Calculated properties

PdCdCu$_{3}$ (space group C2/c, No. 15) by MACE-MPA-0 (machine-learned potential) -> cell volume per atom 14.4 A^3/atom
Ag$_{5}$Au$_{2}$ (space group C2/m, No. 12) by DFT-r2SCAN -> average DOS within approximately ±0.2 eV of the Fermi level 0.261 states/eV per atom
In2PAs (space group Pm) by GFN1-xTB (tight binding) -> θ$_{D}$^el 211.1 K
Mg$_{2}$NiAl (space group P6$_{3}$/mmc, No. 194), uniaxial strain ε = -1.5% along [1$\bar{1}$00] by DFT-r2SCAN -> cell volume per atom 16.5 A^3/atom
Y$_{2}$IrCo$_{3}$ (space group R$\bar{3}$m, No. 166) by DFT-PBEsol (remark: doubtful: it relaxed to a cell whose proportions differ from the given one's by over 8%) -> enthalpy of formation -0.38 eV/atom
tetragonal Mo5Si3 (space group I4/mcm) by PET-OMat-S (machine-learned potential) -> cell volume per atom 14.4 A^3/atom [lab value: volume = 14.17 Å³/atom (diffraction)]
PdB$_{2}$F$_{8}$ (space group C2/m, No. 12) by rev-vdW-DF2 -> enthalpy of formation -2.29 eV/atom
TiMnTe$_{4}$ (space group C2/m, No. 12), biaxial ε$_{∥}$ = +1.6%, (100) plane by r2SCAN+rVV10 -> net magnetic moment μ 0.57 μ_B/atom